Calculated properties

Hf3ZrC2N2 (P-6m2) by r2SCAN => calculated energy band gap 0.00 eV
AlKS2 (I-42d) by PBEsol => calculated energy band gap 3.61 eV
Zn3HgS4 (Cm), at 2 GPa by r2SCANh => calculated energy band gap 2.30 eV
SnHfCd2O6 (R3), +3% biaxial strain in the (0001) plane by LC-ωPBE => calculated energy band gap 8.73 eV
Pd2K4Te3Se (Cm) by HSE06 => calculated energy band gap 1.05 eV
ScSnSbTe4 (R3m), -1% uniaxial strain along [0001] by HSE06 => calculated energy band gap 0.59 eV
WVS3Se (P3m1) by r2SCAN+rVV10 => calculated energy band gap 0.00 eV
Zn5S4Te (P3m1), -1% uniaxial strain along [1-100] by LDA => calculated energy band gap 0.00 eV
TeAsCl (P6_3mc), +2.4% uniaxial strain along [1-100] by r2SCAN+rVV10 => calculated energy band gap 1.23 eV
GdSF (P4/nmm) by vdW-DF2 => calculated energy band gap 0.99 eV [expt.: band gap = 2.53 eV (optical absorption edge)]
MgCaSrTeO6 (Cm) by HSE06 => calculated energy band gap 4.79 eV
SnGeO4 (I-4m2) by SCAN+rVV10 => calculated energy band gap 1.96 eV
B5N3PAs (Imm2), +4.5% biaxial strain in the (100) plane by B3PW91 => calculated energy band gap 1.33 eV
MoHfSi (P-62m) by HISS => calculated energy band gap 0.00 eV
Co2N (Pnnm) by PBEsol+DMFT => calculated energy band gap 0.00 eV
ScCu4Al (F-43m) by r2SCAN => calculated energy band gap 0.00 eV
Ti2PtPdGa2 (P-6m2), at 16 GPa by r2SCAN => calculated energy band gap 0.00 eV
AgBa2NaBr6 (R3) by rev-vdW-DF2 (remark: doubtful: it relaxed to a cell whose proportions differ from the given one's by over 8%) => calculated energy band gap 2.55 eV
Au2CaBaP2 (P-3m1) by r2SCAN => calculated energy band gap 0.00 eV
Al2Cu2Se3S (C2) by HSE06 => calculated energy band gap 2.46 eV
TaNaLi2S4 (P-42m) by HSE06 => calculated energy band gap 4.15 eV
Ru2Al3 (I4/mmm), +2% uniaxial strain along [100] by LDA => calculated energy band gap 0.00 eV
InCu2W (P4/mmm), on the lattice of WIr2In by HSE12s+SOC => calculated energy band gap 0.00 eV
Y2CaO4 (Cmcm) by r2SCANh+SOC => calculated energy band gap 4.54 eV
Zn3CaSeTe3 (R3m), +1.6% biaxial strain in the (0001) plane, other dimensions held by LDA => calculated energy band gap 1.24 eV
SeOF2 (P1), at 1 GPa by LDA => calculated energy band gap 2.80 eV
tetragonal Ru2Ge3, at 12 GPa by HSE06 => calculated energy band gap 0.71 eV [expt.: Ru2Ge3 (tetragonal high-temperature phase, P-4c2) at ambient pressure: band gap = 0.34 eV (high-temperature phase, gap derived from resistivity, resistivity vs temperature)]
Pt8Mn (I4/mmm) by HSE06 => calculated energy band gap 0.00 eV
fluorite CaF2, -1% uniaxial strain along [110] by TASK => calculated energy band gap 10.52 eV [expt.: unstrained CaF2 (Fm-3m): band gap = 11.8 eV]
AcSCl (F-43m) by HSE06 => calculated energy band gap 4.75 eV
K3CsH4 (I4/mmm), at 1.5 GPa by r2SCAN => calculated energy band gap 2.82 eV
InN (F-43m), -4.5% biaxial strain in the (110) plane, other dimensions held by HSE12s => calculated energy band gap 0.94 eV [expt.: unstrained InN (zincblende, F-43m): band gap = 0.61 eV (direct)]